Calculations on rock-salt ZnO (Fm-3m) (+1.5% biaxial strain in the (110) plane, other dimensions held) with DFT-HSE06 yield a calculated minimum direct band gap of 3.410 eV. Experiment gives unstrained ZnO (P63mc) a band gap of 3.2 eV (bulk).
With v2-sregTM, we obtain for TiPt2Se4Te2 (P-3m1, #164) (under uniaxial strain of -2% in the [11-20] direction) a density of electronic states g(E) within roughly 0.2 eV on either side of the Fermi level of 0.363 states/eV per atom, a spin polarization ratio near the Fermi energy of 40.38 % and a largest atomic spin magnetic moment of 0.197 μ_B.
With DFT-PBEsol, we obtain for YFe2GeSi (I4mm, #107) (biaxially strained by -0.75% in the (001) plane) a mean atomic volume of 14.9 Å^3/atom.
Calculations on NaBaSrO6I (F-43m, #216) with DFT-PBEsol yield a static dielectric constant κ of 25.2.
Calculations on Sc2In2Al3N7 (R3m, #160) with DFT-HSE06 (remark: doubtful: it includes the strain energy of another functional's geometry) yield a ΔHf of -0.97 eV/atom.
With DFT-HSE06, we obtain for HfZrRu2P2 (P-4m2) a mean atomic volume of 17.3 Å^3/atom.
With PET-MAD-S 1.6 (machine-learned potential), we obtain for In4GaP5 (R3m, #160) a ΔHf of -0.38 eV/atom.
Calculations on Sr2Rh3Sn (R-3m, #166) with DFT-PBEsol yield a bulk modulus K of 105 GPa.
With DFT-r2SCAN, we obtain for HfIrCu (Cmcm, #63) (+1.6% (010) biaxial strain, out-of-plane dimension fixed) a density of electronic states g(E) within roughly 0.2 eV on either side of the Fermi level of 0.575 states/eV per atom, an E_strained − E_unstrained of 10.98 meV per atom and a mean biaxial stress (tension positive) of 6.589 GPa.
Calculations on BaY2ZnSe5 (I4/mcm, #140) (at the lattice parameters of BaLa2ZnSe5) with DFT-HSE06 yield a calculated E_gap of 1.56 eV.
Calculations on RbCdCl3 (P63/mmc, #194) (biaxially strained by +0.75% in the (10-10) plane) with DFT-HSE06 yield a unit cell dimension c of 6.611 Å, a D_calc of 3.307 g/cm^3, an average distance from each atom to its closest neighbor of 2.840 Å, a shortest bond length from Cl to its first coordination sphere of 2.638 Å, a longest Cl bond length in the first coordination shell of 2.643 Å and a lattice strain perpendicular to the (10-10) planes of -0.464 %.
Calculations on InGa4Sb5 (R3m) with DFT-r2SCAN yield a lowest zone-centre optic mode frequency (negative when imaginary) of 30.54 cm-1.
With DFT (LDA), we obtain for La3Al4Ge2 (P-62m, #189) a density of electronic states g(E) within roughly 0.2 eV on either side of the Fermi level of 0.384 states/eV per atom.
Calculations on IrRhAl2 (Cmme, #67) with BEEF-vdW yield a mean atomic volume of 14.3 Å^3/atom.
With DFT-PBEsol, we obtain for TiAgCo4 (F-43m) (remark: doubtful) a mean atomic volume of 12.2 Å^3/atom.
Calculations on AlZr2Au3 (P4/mmm, #123) with EAM (force field) yield a lowest zone-centre optic mode frequency (negative when imaginary) of 45.39 cm-1.
With PET-OMAD-S (machine-learned potential), we obtain for BaCdBiBr (R-3m) (remark: without LO-TO splitting) a maximum zone-center phonon frequency (no LO-TO splitting) of 120 cm-1.
Calculations on LaBiO2S (P21/m) with DFT-HSE06 yield a ΔHf of -2.08 eV/atom.
With MACE-MPA-0 (machine-learned potential), we obtain for beta-cristobalite SiO2 (I-42d, #122) (biaxially strained by +3% in the (110) plane) a mean atomic volume of 16.7 Å^3/atom. In the lab, unstrained SiO2 (P3121) shows a volume of 12.56 Å³/atom (diffraction).
Calculations on RbCdAs (P4/nmm, #129) (at the lattice parameters of KCdAs) with r2SCANh yield a calculated minimum direct band gap of 1.289 eV.
With DFT-PBEsol, we obtain for CaMo2O5 (P21/m, #11) (biaxially strained by +3% in the (100) plane) (remark: doubtful: it relaxed to a cell whose proportions differ from the given one's by over 8%) a lowest zone-centre optic mode frequency (negative when imaginary) of 30.76 cm-1.
With SevenNet-l3i5+D3(BJ) (machine-learned potential), we obtain for LaAuS3 (P21/m, #11) a ΔHf of -1.16 eV/atom.
With DFT (LDA), we obtain for Mg2AgInTe4 (I-42m, #121) a mean atomic volume of 32.1 Å^3/atom.
Calculations on Ge4Te4SSe3 (Cm, #8) with rVV10 yield a mean Ge-site bond distance (CN = 6) of 2.951 Å.